Calculated properties

According to PBEsol, a neutral Mg vacancy (VMg) in K2MgSnTe4 [I-42m] (32-atom supercell) has a calculated maximum bandgap in the neighbourhood of the Fermi energy of 0.817 eV and a calculated energy gap between occupied and unoccupied states of 0.000 eV.
According to HSE06, Ge substituting for In (6-fold site) in Ba2In2O5 [Ima2] (1 in 8) has a calculated maximum bandgap in the neighbourhood of the Fermi energy of 1.994 eV and a calculated energy gap between occupied and unoccupied states of 0.000 eV. Experimentally, Ba2In2O5 (Ima2) has an optical gap of 2.94 eV (at an unstated temperature, by diffuse reflectance spectroscopy, on a polycrystal).
According to GAM, W3MoS3Te5 [P1] has a calculated maximum bandgap in the neighbourhood of the Fermi energy of 0.578 eV and a calculated energy gap between occupied and unoccupied states of 0.578 eV.
At the HSE06 level, InSnI3 [R-3] shows a calculated maximum bandgap in the neighbourhood of the Fermi energy of 1.990 eV and a calculated energy gap between occupied and unoccupied states of 1.990 eV.
At the HSE06 level, Si substituting for As (SiAs) in K2Ca2PAs [P4mm] (site fraction 1/4) (remark: doubtful) shows a calculated maximum bandgap in the neighbourhood of the Fermi energy of 1.176 eV and a calculated energy gap between occupied and unoccupied states of 0.000 eV.
According to HSE06, a neutral S vacancy (VS) in BeZn3S4 [P-43m] (32-atom supercell) has a calculated maximum bandgap in the neighbourhood of the Fermi energy of 3.595 eV and a calculated energy gap between occupied and unoccupied states of 3.595 eV.
At the r²SCAN level, O substituting for P (OP) (site 2 of 2) in Sr8AuP5 [I-4] (site fraction 1/10) shows a calculated maximum bandgap in the neighbourhood of the Fermi energy of 0.769 eV and a calculated energy gap between occupied and unoccupied states of 0.212 eV.
At the HISS level, a neutral Zr-on-Sn antisite (site 1 of 2) in Zr2TiSn2Se10 [P3m1] (45-atom cell) shows a calculated maximum bandgap in the neighbourhood of the Fermi energy of 0.776 eV and a calculated energy gap between occupied and unoccupied states of 0.776 eV.